crystal, symmetry, case, theory, remark, result, experiment
YNbO4, P-4m2, -, DFT (PBE), doubtful, CBM effective mass 0.65 mₑ, -
wurtzite CdSe, P63mc, -, DFT (PBEsol), -, softest optical mode frequency at q = 0 (negative if unstable) 33.01 1/cm, -
ScYN2, I41/amd, -, MACE-MPA-0 (machine-learned potential), -, elastic stiffness c44 117.2 GPa; polycrystalline Poisson's ratio ν (Hill average) 0.219; longitudinal sound velocity vl (polycrystalline) 8.410 km/s; aggregate shear-wave velocity VS 5.043 km/s; Debye temperature from elastic constants 702.5 K, -
w-BN, P63mc, +1.5% uniaxial strain along [0001], HSE06@PBE, -, calculated smallest valence-to-conduction band gap at the same k-point 9.768 eV, "BN (hexagonal layered, P63/mmc): smallest direct gap 6.36 eV (film, 300 K, photocurrent excitation spectroscopy)"
NaAgClBr, R3m, +3% biaxial strain in the (0001) plane, MACE-MPA-0 (machine-learned potential), -, softest optical mode frequency at q = 0 (negative if unstable) 34.18 1/cm, -
PbSrHf2O6, Pmm2, -, DFT (r2SCAN), -, calculated smallest valence-to-conduction band gap at the same k-point 3.905 eV, -
SnWS2Se2, P3m1, -, rev-vdW-DF2, -, electronic DOS in a window of about ±0.2 eV centered on the Fermi energy 0.246 states/eV per atom, -
MoCrGe2S2, P2/m, +3% biaxial strain in the (001) plane, DFT (PBE), -, electronic DOS in a window of about ±0.4 eV centered on the Fermi energy 0.587 states/eV per atom; largest on-site spin moment 1.763 Bohr magnetons, -
O'3-NaNiO2, -, -, DFT (PBE), not the ground state, cell volume per atom 10.2 A^3/atom, volume 9.98 Å³/atom (diffraction)
HfTiO4, R-3m, -, vdW-DF, -, calculated smallest valence-to-conduction band gap at the same k-point 1.877 eV, -
spinel MnRh2O4, -, -, PBE0, -, calculated smallest valence-to-conduction band gap at the same k-point 3.533 eV; largest on-site spin moment 4.050 Bohr magnetons, -
cubic BaTiO3, Pm-3m, +1.8% shear strain between [110] and [001], DFT-LDA, doubtful, hole eff. mass (directional harmonic avg.) 1.083 mₑ, -
Sb2Se2Te, R-3m, +2% biaxial strain in the (0001) plane, PBE+D4, -, strain energy per atom 5.583 meV atom⁻¹; mean in-plane normal stress in the tension-positive convention 1.556 GPa, -
InGaO3, R3c, +1.5% biaxial strain in the (11-20) plane, PET-MAD-S 1.6+D3(BJ) (machine-learned potential), -, cell volume per atom 11.1 A^3/atom, unstrained InGaO3 (P63/mmc): volume 11.42 Å³/atom (diffraction)
Sr2ScBiO6, C2/c, -, PBE0, -, calculated energy band gap 4.22 eV, -
ZrTiSi2, Cmmm, -, DFT-LDA, -, ΔHf -0.61 eV atom⁻¹, -
CoMn, P-6m2, -, DFT (PBEsol), doubtful, calculated energy band gap 0.00 eV, -
NbTaC2, R-3m, on the lattice of NbVC2, DFT-LDA, -, electronic DOS in a window of about ±0.2 eV centered on the Fermi energy 0.312 states/eV per atom; average Fermi velocity 7.957 10⁵ m/s, -
HfZr2TiO8, P2, +1.5% shear strain between [010] and [001], DFT (r2SCAN), -, strain energy per atom 0.455 meV atom⁻¹; shear stress 0.717 GPa, -
Mg5Pb, R32, -, PW91, -, cell volume per atom 24.1 A^3/atom, -
NbW3Se8, Pmm2, -, r²SCAN+D3(BJ), -, lattice parameter along the a axis 3.339 angstrom; unit-cell edge length b 12.94 angstrom; cell length c 5.786 angstrom; density ρ 8.480 g/cm^3; ⟨dNN⟩ 2.537 angstrom; shortest bond length from Se to its first coordination sphere 2.522 angstrom, -
Mg3HgO4, Cmmm, -, DFT (PBE), -, ΔHf -1.96 eV atom⁻¹, -
Al4In7GaN12, P3m1, -, DFT (PBEsol), -, CBM effective mass 0.08 mₑ, -
Au2CoSn, Fm-3m, -, DFT-LDA, -, magnetic moment per atom 0.23 μB/atom, -
Sn8S2Se5Te, Pm, -, DFT (PBE), -, hole eff. mass (directional harmonic avg.) 0.323 mₑ, -
Pb3ZrTi2O9, Pmm2, "+2% biaxial strain in the (001) plane, other dimensions held", HSEsol, -, calculated smallest valence-to-conduction band gap at the same k-point 3.558 eV, -
Si3Ge7, Cm, -, DFT (PBE), -, calculated smallest valence-to-conduction band gap at the same k-point 0.566 eV, -
LiNbO3-type ZnTiO3, R3c, +1.5% uniaxial strain along [1-100], PET-OMAD-S (machine-learned potential), -, strain energy per atom 1.400 meV atom⁻¹; uniaxial stress σ (positive in tension) 2.937 GPa, -
CaMn2As2, P-3m1, +2% biaxial strain in the (0001) plane, rSCAN, -, largest on-site spin moment 4.081 Bohr magnetons, -
α-Nb2C, Pnma, +0.8% uniaxial strain along [010], DFT (PBEsol), -, cell volume per atom 13.8 A^3/atom, -
antifluorite K2S, -, -, DFT-LDA, without LO-TO splitting, highest-frequency Γ mode without LO–TO splitting 185 1/cm, -
MoW3S8, Imm2, -, DFT (PBEsol), doubtful: it includes the strain energy of another functional's geometry, ΔHf -0.93 eV atom⁻¹, -